Simulation summary

In experiments on Zn2Mo3O8 (P63mc), the smallest direct gap is 1.9 eV (single crystal, photoelectrochemical photocurrent spectrum). When Zn₂Mo₃O₈ (space group P6₃mc) is calculated with AM05, the theoretical lowest direct bandgap is 1.73 eV.
When KEuGeS4 (P21) is measured, the volume is 25.33 Å³/atom (167 K, diffraction). We ran r2SCAN0 on KEuGeS₄ (space group P2₁) and found that its mean atomic volume is 26.0 Å^3/atom.
We ran r2SCANh on KTaO₃ (space group Pm3̄m) (remark: the highest polar mode's) and found that its TO phonon frequency at Γ is 536 cm^-1.
As measured, Na2ZnSn2S6 (Fdd2) has a = 12.951, b = 23.58, c = 7.285 Å (293 K, diffraction, on the paper's own axes). When Na₂ZnSn₂S₆ (space group Fdd2) is calculated with RPBE, the cell parameter a is 13.322 Å, the unit cell dimension b is 24.623 Å and the c lattice constant is 7.621 Å.